Formula, Space group, Case, Method, Remark, Result, lab value
Dy2Ni2Sn, "P4/mbm, tetragonal", -, GGA-PBE, -, volume per atom 20 Å³ per atom, -
GaAl2N3, "Cm, monoclinic", +2% uniaxial strain along [100], PET-MAD-S 1.6 (machine-learned potential), -, total energy per atom referenced to zero strain 4.079 meV/atom; σ_uniaxial (tensile > 0) 5.952 GPa, -
Ni3AgCuIn, "P-6m2, hexagonal", -, DFT-LDA, doubtful, N(E) within ~0.2 eV of EF 0.658 states/eV per atom, -
HfSi (hafnium monosilicide), "Pnma, orthorhombic", on the lattice of PtSi, GGA-PBE, -, N(E) within ~0.4 eV of EF 0.330 states/eV per atom, -
K2Se (potassium selenide), "P63/mmc, hexagonal", at 0.5 GPa, PET-OMAD-S (machine-learned potential), -, volume per atom 30 Å³ per atom, K2Se (Fm-3m) at ambient pressure: volume = 37.69 Å³/atom (diffraction)
Co2PI, "P-6m2, hexagonal", -, r²SCAN, -, N(E) within ~0.2 eV of EF 0.665 states/eV per atom; average Fermi velocity 3.165 10⁵ m/s, -
SiC7, "P-43m, cubic", -, r²SCAN, -, lowest zone-center optical phonon frequency (negative if imaginary) 543.5 cm^-1, -
FeSi-type ruthenium monosilicide, -, -, GGA-PBEsol, -, calculated band gap Eg 0.2 eV, band gap = 0.26 eV (electrical transport)
PtPdSi2, P21/m, -, GGA-PBE, doubtful: it includes the strain energy of another functional's geometry, heat of formation -0.6 eV per atom, -
Mg2CdZn3O6, "Cm, monoclinic", -2.25% uniaxial strain along [001], HSE06@PBE, -, calculated band gap Eg 2.8 eV, -
PbBi, P4/mmm, on the lattice of NaBi, SevenNet-0 (machine-learned potential), -, C44 10.55 GPa; Poisson's ratio (Voigt–Reuss–Hill average) 0.455; vL (polycrystal) 2.564 km/s; S-wave velocity of the polycrystalline material 0.736 km/s; Debye temperature from elastic wave velocities 81.22 K, -
Ir2P (diiridium phosphide), "Fm-3m, cubic", -, DFT-LDA, -, volume per atom 14 Å³ per atom, volume = 14.19 Å³/atom (diffraction)
Si8C7Ge, "Pm, monoclinic", +0.5% biaxial strain in the (001) plane, PBE+D3(BJ), -, N(E) within ~0.4 eV of EF 0.084 states/eV per atom, -
CoNiSi2, P21, +2% uniaxial strain along [001], GGA-PBE, -, largest Ni–ligand distance in the first coordination shell 2.808 angstrom; mean ε_trans -0.642 %, -
Sr2TiPbO6, "Amm2, orthorhombic", -, LDA+U, doubtful, orientationally averaged effective hole mass (harmonic average) 1.434 m_0, -
LuCrO3, R-3, on the lattice of LaCrO3, GGA-PBE, -, calculated band gap Eg 1.5 eV, -